1. monoclinic Li2SbF5 (Cm, monoclinic): optB86b-vdW density 3.38 g/cc, decomposition energy ΔEd (compound minus competing phases) 25 meV/atom
2. tetragonal SrIr4B4 (P4_2/n, tetragonal): r2SCAN density 12.75 g/cc, decomposition energy ΔEd (compound minus competing phases) -9 meV/atom, crystal binding energy relative to isolated atoms 6.65 eV/atom, N(EF) 0.51 per eV per atom
3. rhombohedral CdGa4As4S (R3m, rhombohedral): HSE06 lattice thermal conductivity κa at 300 K (Boltzmann transport, HSE06 hybrid functional) 20.33 W/mK, κ_lat along the b axis at 300 K from the phonon Boltzmann equation in HSE06 20.33 W/mK, lattice thermal cond. κ_latt ∥ c (T = 300 K, HSE06, Boltzmann eq.) 10.29 W/mK, cutoff MFP giving half of the total lattice thermal conductivity at 300 K by the BTE with the HSE06 hybrid functional 107.5 nm, mean lattice contribution to the thermal conductivity at 300 K with all elements monoisotopic (Boltzmann equation, HSE06) 17.38 W/mK, proportion of heat-carrying phonon scattering due to 4-phonon interactions at 300 K (Peierls-Boltzmann equation, HSE06 hybrid functional) 12.1 %
4. Y2CuGe4O12 (P-1): r2SCAN formation energy from the elements -2.28 eV/atom
5. rhombohedral Ge2TeSe (R3m, rhombohedral): r2SCAN+rVV10 shear modulus G 27 GPa, elastic modulus 65 GPa
6. tetragonal ZrMo2N (P4/nmm, tetragonal): r2SCAN density 8.81 g/cc, decomposition energy ΔEd (compound minus competing phases) 36 meV/atom, crystal binding energy relative to isolated atoms 6.38 eV/atom, N(EF) 0.46 per eV per atom
7. hexagonal BaSrMn2O6 (P6_3/mmc, hexagonal): r2SCAN+U formation energy from the elements -2.54 eV/atom
8. trigonal Mg3Nb6O11 (P-3m1, trigonal): HSE06 mean atomic volume 11.7 Å^3/atom [measured: volume 11.80 Å³/atom (diffraction)]
9. KCu3As2 (C2/m): r2SCAN+rVV10 mean atomic volume 17.8 Å^3/atom
10. NdIr2Si2 (P4/nmm): r2SCAN plasma energy ħω_p (r2SCAN) 4.16 eV, r2SCAN resistivity of a square wire of width 8 nm at 300 K 41.7 uOhm cm, phonon-limited resistivity at 77 K from the Ziman formula (r2SCAN) 7.03 uOhm cm, r2SCAN Drude scattering time τ at 300 K 7.0 fs, phonon-limited (1/ρ)(dρ/dT) at T = 300 K from r2SCAN 0.365 % per K, ρ_max/ρ_min over crystal directions in r2SCAN 3.72
11. cubic Ho2Ti2O7 (Fd-3m, cubic): r2SCAN mean atomic volume 11.6 Å^3/atom
12. Sr4SnN4 (P-1): r2SCAN+U bulk modulus B 74 GPa
13. Ag6SiO4(SO4) (I41/amd), (101) surface: r2SCAN specific surface energy 0.49 J/m2
14. hexagonal LaTeF (P6_3/mmc, hexagonal): HSE06 calculated band gap 1.64 eV
15. 1T-HfS2 (P-3m1, trigonal): HSE06 calculated smallest direct band-gap energy Eg,dir 2.78 eV
16. monoclinic CdZn2Te3 (Cc, monoclinic), gap: own, wavelength: 589, thickness: 500: r2SCAN with independent particles and HSEsol's gap spread in the absorption edge across light polarizations 0.01 eV, α at λ = 589 nm 2.21 per μm, theoretical maximum solar cell efficiency for a film 500 nm thick 22.1 %, IPA optical dielectric constant 7.49
17. trigonal V2Mn3Ga (P-3m1, trigonal): r2SCAN spectral bandwidth of optical hyperbolicity 0.00 eV, C* (CIE L*C*h) 1, lightness L* 76, CIELAB red–green component 0.00, CIELAB b* 1, smallest principal plasma frequency ħω_p 3.76 eV
18. tetragonal Rh5Pt4(110) surface (I4/mmm, tetragonal): r2SCAN specific surface energy 2.31 J/m2
19. orthorhombic HfZrSb(101) surface (Pnma, orthorhombic): r2SCAN workfunction 3.78 eV
20. tetragonal Rb2NiO2 (I4/mmm, tetragonal): r2SCAN+U density 3.85 g/cc, decomposition energy ΔEd (compound minus competing phases) -57 meV/atom
21. monoclinic Na3HfNbSi3O12(11-1) surface (Cc, monoclinic): r2SCAN specific surface energy 0.93 J/m2
22. rhombohedral Ba4Pt2Br (R-3m, rhombohedral): r2SCAN+rVV10, harmonic lowest r2SCAN phonon frequency at zone-boundary points q = G/2 (negative if imaginary) 8 cm^-1, r2SCAN frequency of the highest-lying Γ phonon before the LO-TO correction 118 cm^-1, r2SCAN frequency of the lowest optical mode at Γ (negative values denote imaginary frequencies) 20 cm^-1, average phonon frequency (r2SCAN) 74 cm^-1, zero-point energy (r2SCAN) 13.8 meV/atom, upper-to-lower edge frequency ratio of the lowest phonon band gap (r2SCAN, 1 if no gap) 1
23. diamond-cubic Ge (Fd-3m): Boltzmann equation in r2SCAN wave-like tunneling fraction of the lattice thermal conductivity at 300 K from the Boltzmann transport equation with r2SCAN 0.51 %, lattice thermal conductivity anisotropy ratio κ_max/κ_min at 300 K (BTE, r2SCAN) 1.00, lattice contribution to the thermal conductivity along the least conducting axis at 300 K, calculated by solving the BTE with the r²SCAN functional 62.24 W/mK, average phonon broadening relative to mode frequency at 300 K from the BTE with the r2SCAN functional 0.42 %, avg. lattice thermal conductivity (LTC) at 300 K with the r2SCAN meta-GGA 62.2 W/mK [measured: thermal conductivity 0.586 W/(cm K), or 58.6 W/(m K) (cubic, 300 K)]
24. monoclinic NaCu3Se2(111) surface (C2/m, monoclinic): r2SCAN specific surface energy 0.36 J/m2